DFT results

- VF2 [P42/mnm], (001) surface, 8.1 Å film: HSE06 net magnetic moment μ 1.0 μ_B/atom
- face-centered cubic gold(0 0 1) surface, 8.3 Å slab: PBEsol vacuum work function 5.2 eV; vs measured: work function = 5.47 eV (fcc, single crystal, (001) face)
- NiCoFe2 [P4/mmm]: PBEsol heat of formation 0.0 eV per atom
- Al2GaIn2As5 [R3m]: PBEsol (remark: doubtful: the gap is so narrow that the bands may be inverted) harmonic mean of the directional hole effective masses 0.067 m_0
- orthorhombic lithium gallium sulfide(0 1 0) surface, 15.8 Å slab: LDA valence band maximum below the vacuum level 6.5 eV
- yttrium dicarbide (YC2) [Immm], (100) biaxial strain, ε∥ = +1%: r2SCAN electronic density of states near the Fermi level (within about 0.4 eV) 0.253 states/eV per atom
- diindium pentatelluride (In2Te5) [I4/m]: MACE-MPA-0 (machine-learned potential) average volume per atom 37 Å3/atom; vs measured: In2Te5 (C2/c): volume = 35.19 Å³/atom (diffraction)
- magnesium indium selenide (MgIn2Se4) [R-3m]: PBE+D3(BJ) unit cell dimension a 4.070 Å, c-axis length 39.58 Å, mass density 4.998 g/cm³, average nearest-neighbor distance 2.583 Å, average interlayer spacing 13.19 Å; vs measured: a = 4.03, c = 39.7 Å
- Al3Ag(0 1 0) surface [R-3m], 4.3 Å slab: EAM (force field) surface energy γ 1.1 J m-2
- A-type Y2O3 [P-3m1], (0001) surface, 5.8 Å film: PBEsol EA 2.5 eV; vs measured: Y2O3 (Ia-3): electron affinity = 1.84 eV
- GaInSeTe [R3m]: PBE+D3(BJ) softest optical mode frequency at q = 0 (negative if unstable) 42.36 cm-1
- NbTaAsP [Imm2], neutral niobium monovacancy (V_Nb), 36-atom supercell, referenced to the pure elements: PBEsol ΔEf 4.3 eV
- YTh [P4/mmm]: TPSS electronic density of states near the Fermi level (within about 0.4 eV) 1.402 states/eV per atom
- Ag5Pb2O6 [P-31m], N substituting for O, 16.7% N: r2SCAN unit cell dimension a 5.938 Å, c-axis length 6.408 Å, mean distance between the dopant and its 4 nearest neighbours 2.163 Å, per-atom volume change ΔV/V0 -1.661 %
- palladium tetrafluoride (PdF4) [I4_1md]: PBEsol heat of formation -1.2 eV per atom
- Co4Pt2Ni [C2/m], (100) surface, 4.2 Å film: optB88-vdW net magnetic moment μ 1.3 μ_B/atom
- cadmium metaarsenate (CdAs2O6) [P-31m]: PBEsol unit cell dimension a 4.880 Å, c-axis length 4.889 Å, mass density 5.899 g/cm³, average nearest-neighbor distance 1.902 Å, closest atom–atom distance 1.851 Å; vs measured: a = 4.83, c = 4.87 Å (PbSb2O6 type)
- Ru2GeSi(0 0 1) surface [P2_1], 9.7 Å slab: HSE06 theoretical VBM–CBM gap 0.4 eV; vs measured: bulk RuSi0.5Ge0.5 (alloy, P213): band gap = 0.2 eV (electrical transport)
- Ge2Si(0 0 1) surface [Cmcm], slab thickness 6.6 Å, H-passivated: PET-OMat-S (machine-learned potential) surface energy referenced to the bulk and molecular H2 0.153 J m-2
- ruthenium diselenide (RuSe2) [Pnnm], iodine-for-selenium substitution (I_Se), I doping level: 25%: PW91 theoretical HOMO-LUMO gap 0.000 eV
- Ga2PSb [P3m1]: PBE electronic density of states near the Fermi level (within about 0.4 eV) 0.077 states/eV per atom
- WMoPb2O8 [I-4]: PBEsol average volume per atom 15 Å3/atom
- MnP-type nickel germanide(1 0 0) surface, 5.3 Å slab: PBE vacuum work function 4.4 eV
- MoTiN2(10-10) surface [P-3m1], 7.4 Å slab: LDA (remark: doubtful: it includes the strain energy of another functional's geometry) surface energy γ 2.6 J m-2